Simulation summary

1. CsPaSe3 (space group P63/mmc): HSEsol mean atomic volume 35 A^3/atom
2. AuMoNbHf (space group P4/nmm): r²SCAN mean atomic volume 18 A^3/atom
3. ReAg2Cl6 (space group P-31m): r²SCAN mean atomic volume 23 A^3/atom; vs measured: ReAg2Cl6 (R-3): volume 23.19 Å³/atom (293 K, diffraction)
4. La7B (space group R-3m): r²SCAN mean atomic volume 36 A^3/atom
5. Al5O3F9 (space group R-3c): r²SCAN mean atomic volume 10 A^3/atom
6. V3O4 (space group I41md): HSE mean atomic volume 10 A^3/atom
7. IrSnTeSe6 (space group P-31c): r²SCAN+rVV10 mean atomic volume 25 A^3/atom
8. Mn2NF (space group P4/nmm): r²SCAN mean atomic volume 11 A^3/atom
9. Pt2SiS4 (space group R-3m): r²SCAN+rVV10 mean atomic volume 21 A^3/atom
10. wurtsalt ZrZnN2: r²SCAN mean atomic volume 12 A^3/atom
11. Tl4BaCu3O6 (space group C2/m): r²SCAN+U+rVV10 mean atomic volume 20 A^3/atom
12. WTiInN2 (space group P3m1): r²SCAN mean atomic volume 13 A^3/atom
13. Sr4Sb2O9 (space group P321): r²SCAN mean atomic volume 15 A^3/atom
14. Ta7Cr3O19 (space group Pm): r²SCAN mean atomic volume 12 A^3/atom
15. RhCu2O2F (space group P21/m): r²SCAN mean atomic volume 12 A^3/atom
16. InScBa3N4 (space group C2/c): r²SCAN mean atomic volume 24 A^3/atom